| Crystal | Space group | Case | Theory | V/N [Å³/atom] | measured |
|---|---|---|---|---|---|
| dolomite (CaMgC<sub>2</sub>O<sub>6</sub>) | - | under 12 GPa pressure | GGA-PBEsol | 10 | CaMgC2O6 (R-3) at ambient pressure: volume 10.72 Å³/atom (diffraction) |
| zinc-blende CdS | F-43m | -1.2% biaxial strain in the (001) plane | revTPSS | 26 | unstrained CdS (F-43m): volume 24.81 Å³/atom (diffraction) |
| nickeline (NiAs) | P6<sub>3</sub>/mmc, hexagonal | - | r²SCAN | 14 | volume 14.07 Å³/atom (diffraction) |
| rock-salt SrSe | Fm-3m | -1.2% biaxial strain in the (001) plane | GGA-PBEsol | 29 | unstrained SrSe (Fm-3m): volume 30.23 Å³/atom (diffraction) |
| GaScIn<sub>2</sub>N<sub>4</sub> | I-4m2, tetragonal | - | r²SCAN | 12 | - |
| Ga<sub>3</sub>As<sub>2</sub>Sb | I-4m2, tetragonal | - | r2SCAN+D3(BJ) | 24 | - |
| CuRh | P4/mmm, tetragonal | - | PET-OMAD-S (machine-learned potential) | 13 | - |
| MoCo2Ag | P4/mmm | - | MACE-MPA-0 (machine-learned potential) | 14 | - |